HSE06 gives BaTi2AlO6 (space group Cm) (+2% uniaxial strain along [001], other dimensions held) a theoretical band gap of 1.80 eV.
PBEsol gives CaAu4In2 (space group I4/mmm, no. 139) an electronic density of states near the Fermi level (within about 0.2 eV) of 0.290 states/eV per atom.
LDA gives RbKNaSb (space group P63mc) a formation enthalpy of -0.47 eV/atom.
HSE06 predicts that AgAl2S4 (space group P-42m, no. 111) (+1% biaxial strain in the (001) plane) has an average volume per atom of 22.4 Å³/atom.
r2SCAN gives cubic CdSe (space group F-43m, no. 216) (+2.4% biaxial strain in the (110) plane) a theoretical band gap of 0.82 eV. In the lab, unstrained CdSe (sphalerite, F-43m) shows a band gap of 1.7 eV (300 K, direct).
r2SCAN predicts that LaNiRhSn2 (space group P4/nmm, no. 129) (-4.5% biaxial strain in the (001) plane) has a cell length a of 4.253 Å, a unit-cell edge length c of 11.12 Å, a D_calc of 8.883 g/cm³, an average nearest-neighbor distance ⟨d_NN⟩ of 2.715 Å, a d_min(Sn–first shell) of 2.561 Å and a distance from tin to the furthest atom in its first coordination sphere of 2.602 Å.
LDA gives C30H36Br2N2S4 (space group P-1, no. 2) a direction-averaged hole mass m_h (harmonic mean) of 4.872 m_0.
r2SCAN+D3(BJ) predicts that WVS4 (space group Cm, no. 8) has an average volume per atom of 17.4 Å³/atom.
LDA predicts that ZnAs2 (space group P-3m1, no. 164) has an average volume per atom of 18.0 Å³/atom. Measurements on ZnAs2 (P21/c) find a volume of 23.29 Å³/atom (diffraction).
PBEsol+DMFT gives Mg2CoSn (space group P63/mmc, no. 194) (-0.5% biaxial strain in the (0001) plane) a largest lasting magnetic moment of any d shell in the paramagnetic regime of 0.185 μB, a highest instantaneous on-site magnetic moment of the d electrons of 1.317 μB and a mass enhancement factor of 1.361.
SevenNet-l3i5 (machine-learned potential) gives Mn5Fe2Ni7 (space group P4/mmm) (remark: doubtful: the cell is unstable against strain in DFT) a bulk modulus B of 186 GPa.
MACE-MPA-0+D3(BJ) (machine-learned potential) predicts that C4H10Br2CuN10 (space group P-1, no. 2) (at 2 GPa) has a minimum optical phonon frequency ω_min at the Γ point (imaginary modes negative) of 55.23 cm-1.
r2SCAN predicts that ordered Tl2Se0.5S0.5 (space group R-3m, no. 166) has a formation enthalpy of -0.44 eV/atom.
r2SCAN+rVV10 predicts that Mg2ZrCu (space group I4/mmm, no. 139) (remark: doubtful: it includes the strain energy of another functional's geometry) has a formation enthalpy of -0.08 eV/atom.
PBEsol predicts that Y2O (space group P-3m1, no. 164) has a formation enthalpy of -1.93 eV/atom.
GAM gives ordered Mg0.5Hg0.5S0.75Se0.25 (space group Cmm2, no. 35) a bulk modulus B of 45 GPa.